Compound & Space group & Case & Functional & Result & measured \\
\hline
α-PbO2-type germanium(IV) oxide & - & - & DFT-PBEsol & volumetric mass density 6.270 g/cm3; ⟨d$_{NN}$⟩ 1.875 Å; lattice constant a 4.326 Å; b-axis length 5.346 Å; lattice constant c 4.792 Å; smallest separation between any germanium atom and another atom 1.875 Å & GeO2 (α, tetragonal, P42/mnm): density 6.239 g/cm³ (293 K) \\
Al4 Pt1 Ti3 & Pm, #6 & - & DFT-PBEsol & volumetric mass density 6.059 g/cm3; ⟨d$_{NN}$⟩ 2.661 Å; lattice constant a 5.143 Å; b-axis length 4.403 Å; lattice constant c 5.436 Å; cell angle beta (conventional cell) 96.12 deg & - \\
cubic lead(II) titanate & - & - & DFT-PBE & volumetric mass density 8.059 g/cm3; ⟨d$_{NN}$⟩ 2.148 Å; lattice constant a 3.967 Å; average nearest-neighbor distance at the 12-coordinate Pb site 2.805 Å & a = 3.96 Å (cubic perovskite); PbTiO3 (macedonite, tetragonal, P4mm): density 7.82 g/cm³ (natural mineral) \\
hcp Zn & P63/mmc & - & DFT-PBEsol & volumetric mass density 7.645 g/cm3; ⟨d$_{NN}$⟩ 2.608 Å; lattice constant a 2.608 Å; lattice constant c 4.822 Å; average nearest-neighbor distance at the 12-coordinate Zn site 2.725 Å & density 7.14 g/cm³ (hcp, 293 K), a = 2.665, c = 4.947 Å (hcp, 298 K) \\
Ag1 F2 H1 & R-3m, #166 & - & DFT-PBE & volumetric mass density 4.071 g/cm3; ⟨d$_{NN}$⟩ 1.492 Å; lattice constant a 3.840 Å; lattice constant c 14.08 Å; average nearest-neighbor distance at the 6-coordinate Ag site 2.519 Å & - \\
Pd4 Si3 V2 & Amm2, #38 & - & DFT-r2SCAN & volumetric mass density 8.056 g/cm3; ⟨d$_{NN}$⟩ 2.442 Å; lattice constant a 2.966 Å; b-axis length 10.85 Å; lattice constant c 7.834 Å; average nearest-neighbor distance at the 11-coordinate V site 2.731 Å & - \\
B5 N6 Sb1 & R32, #155 & - & PBE+D3(BJ) & volumetric mass density 3.485 g/cm3; ⟨d$_{NN}$⟩ 1.527 Å; lattice constant a 4.682 Å; lattice constant c 19.57 Å; average nearest-neighbor distance at the 3-coordinate Sb site 2.060 Å & - \\
MgCoO3 & Pm-3m & - & DFT-PBEsol & volumetric mass density 4.502 g/cm3; ⟨d$_{NN}$⟩ 1.973 Å; lattice constant a 3.644 Å; average nearest-neighbor distance at the 12-coordinate Mg site 2.577 Å & - \\
vacancy-ordered double perovskite cesium hexachloroplatinate(IV) & Fm-3m, #225 & - & DFT-r2SCAN & volumetric mass density 4.075 g/cm3; ⟨d$_{NN}$⟩ 2.632 Å; lattice constant a 10.32 Å; average first-shell bond length around the Cl site 2.340 Å & density 4.197 g/cm³, a = 10.19 Å (powder) \\
Cu1 Ga1 Ni4 Se8 & F-43m, #216 & (110) plane strained biaxially by -0.75% & DFT-PBEsol & volumetric mass density 6.527 g/cm3; ⟨d$_{NN}$⟩ 2.386 Å; minimum first-shell coordination distance d$_{min}$ of Cu 2.375 Å; distance from Cu to its farthest first-shell neighbor 2.380 Å & - \\
As2 Mg2 Na1 & R-3m, #166 & - & rev-vdW-DF2 & volumetric mass density 3.150 g/cm3; ⟨d$_{NN}$⟩ 2.703 Å; lattice constant a 4.470 Å; average nearest-neighbor distance at the 3-coordinate Mg site 2.601 Å & - \\
copper indium oxide & P4mm, #99 & - & PBE+D3(BJ) & volumetric mass density 7.190 g/cm3; ⟨d$_{NN}$⟩ 2.074 Å; lattice constant a 3.959 Å; lattice constant c 3.099 Å; average nearest-neighbor distance at the 4-coordinate In site 2.338 Å & - \\
C1 In2 K1 Sb1 & P4mm, #99 & - & DFT-r2SCAN & volumetric mass density 4.733 g/cm3; ⟨d$_{NN}$⟩ 2.590 Å; lattice constant a 4.604 Å; lattice constant c 6.663 Å; average nearest-neighbor distance at the 4-coordinate Sb site 2.952 Å & - \\
titanium(IV) oxide & Fd-3m, #227 & - & DFT-r2SCAN & volumetric mass density 3.612 g/cm3; ⟨d$_{NN}$⟩ 1.970 Å; lattice constant a 8.375 Å; average nearest-neighbor distance at the 6-coordinate Ti site 1.970 Å & TiO2 (phase not stated): density 4.24 g/cm³ (given as specific gravity) \\
FeNi & Pm-3m & - & DFT-PBEsol & volumetric mass density 8.567 g/cm3; ⟨d$_{NN}$⟩ 2.434 Å; lattice constant a 2.811 Å; average nearest-neighbor distance at the 8-coordinate Ni site 2.434 Å & FeNi (tetrataenite, P4/mmm): density 8.275 g/cm³ (calculated from cell) \\
Cd1 Pb1 S2 & P3m1, #156 & - & DFT-PBE & volumetric mass density 5.188 g/cm3; ⟨d$_{NN}$⟩ 2.640 Å; lattice constant a 4.253 Å; lattice constant c 7.840 Å; average nearest-neighbor distance at the 4-coordinate Pb site 2.873 Å & - \\
ordered Cd$_{0.5}$Hg$_{0.5}$S & P3m1, #156 & - & DFT-PBEsol & volumetric mass density 6.220 g/cm3; ⟨d$_{NN}$⟩ 2.534 Å; lattice constant a 4.150 Å; lattice constant c 6.751 Å; average nearest-neighbor distance at the 4-coordinate S site 2.538 Å & - \\
B1 zinc telluride & - & - & DFT (LDA) & volumetric mass density 7.255 g/cm3; ⟨d$_{NN}$⟩ 2.806 Å; lattice constant a 5.611 Å; average nearest-neighbor distance at the 6-coordinate Zn site 2.806 Å & ZnTe (F-43m): density 5.636 g/cm³ (300 K) \\
ScB3N4 & Imm2 & - & PBE+D3(BJ) & volumetric mass density 2.670 g/cm3; ⟨d$_{NN}$⟩ 1.523 Å; lattice constant a 2.661 Å; b-axis length 12.29 Å; lattice constant c 5.075 Å; average nearest-neighbor distance at the 3-coordinate Sc site 1.842 Å & - \\
Ag1 Ga1 Pt1 Zn1 & F-43m, #216 & - & DFT-PBEsol & volumetric mass density 12.04 g/cm3; ⟨d$_{NN}$⟩ 2.697 Å; lattice constant a 6.228 Å; average nearest-neighbor distance at the 8-coordinate Zn site 2.697 Å & - \\
Bi2 Ge1 S7 Sb2 & P3m1, #156 & - & rev-vdW-DF2 & volumetric mass density 5.461 g/cm3; ⟨d$_{NN}$⟩ 2.731 Å; lattice constant a 3.948 Å; lattice constant c 21.59 Å; average first-shell bond length around the S site 2.807 Å & - \\
O10 Sb1 Ta3 & Pm, #6 & - & DFT-PBE & volumetric mass density 6.921 g/cm3; ⟨d$_{NN}$⟩ 1.943 Å; lattice constant a 3.882 Å; b-axis length 3.877 Å; lattice constant c 13.15 Å; cell angle beta (conventional cell) 90.71 deg & - \\
rutile tin(IV) oxide & P4$_{2}$/mnm, #136 & - & DFT-PBEsol & volumetric mass density 6.830 g/cm3; ⟨d$_{NN}$⟩ 2.067 Å; lattice constant a 4.773 Å; lattice constant c 3.216 Å; smallest separation between any tin atom and another atom 2.067 Å & density 6950 kg/m³ (tetragonal, 293 K), a = 4.74, c = 3.187 Å (powder, room-temperature XRD) \\
Au1 Cu1 Sn8 & C222, #21 & - & DFT-PBEsol & volumetric mass density 8.336 g/cm3; ⟨d$_{NN}$⟩ 2.773 Å; average nearest-neighbor distance at the 8-coordinate Cu site 2.764 Å & - \\
In1 La1 O6 Sc2 & R32, #155 & - & DFT-PBEsol & volumetric mass density 5.753 g/cm3; ⟨d$_{NN}$⟩ 2.087 Å; lattice constant a 5.622 Å; lattice constant c 13.91 Å; average nearest-neighbor distance at the 3-coordinate In site 2.086 Å & - \\
ordered AgTa$_{0.5}$Nb$_{0.5}$O$_{3}$ & R3, #146 & - & DFT-PBEsol & volumetric mass density 8.124 g/cm3; ⟨d$_{NN}$⟩ 2.023 Å; lattice constant a 5.475 Å; lattice constant c 13.83 Å; average nearest-neighbor distance at the 6-coordinate Ag site 2.564 Å & - \\
Sb4 Sr1 Ta1 Zn4 & P2/m, #10 & - & DFT-PBEsol & volumetric mass density 7.565 g/cm3; ⟨d$_{NN}$⟩ 2.753 Å; lattice constant a 6.621 Å; b-axis length 4.879 Å; lattice constant c 6.912 Å; cell angle beta (conventional cell) 91.02 deg & - \\
Ga1 K1 Zn2 & F-43m, #216 & - & DFT-PBEsol & volumetric mass density 4.811 g/cm3; ⟨d$_{NN}$⟩ 2.995 Å; lattice constant a 6.916 Å; average nearest-neighbor distance at the 8-coordinate Zn site 2.995 Å & - \\
Ba3 Nb1 O9 Sn1 Zr1 & Amm2, #38 & - & DFT-PBE & volumetric mass density 6.472 g/cm3; ⟨d$_{NN}$⟩ 2.246 Å; lattice constant a 4.191 Å; b-axis length 5.924 Å; lattice constant c 17.75 Å; average nearest-neighbor distance at the 6-coordinate Nb site 2.070 Å & - \\
Al1 Cu2 O4 Sc1 & P312, #149 & - & DFT-PBEsol & volumetric mass density 4.860 g/cm3; ⟨d$_{NN}$⟩ 1.878 Å; lattice constant a 5.250 Å; lattice constant c 11.29 Å; average nearest-neighbor distance at the 6-coordinate Al site 1.932 Å & - \\
Ga2 Ge2 Te5 & P-3m1, #164 & - & rev-vdW-DF2 & volumetric mass density 6.271 g/cm3; ⟨d$_{NN}$⟩ 2.841 Å; lattice constant a 4.121 Å; lattice constant c 16.61 Å; average nearest-neighbor distance at the 6-coordinate Ga site 2.919 Å & - \\
MoSnS4 & P-3m1 & - & rev-vdW-DF2 & volumetric mass density 4.708 g/cm3; ⟨d$_{NN}$⟩ 2.503 Å; lattice constant a 3.475 Å; lattice constant c 11.56 Å; average nearest-neighbor distance at the 6-coordinate Mo site 2.467 Å & - \\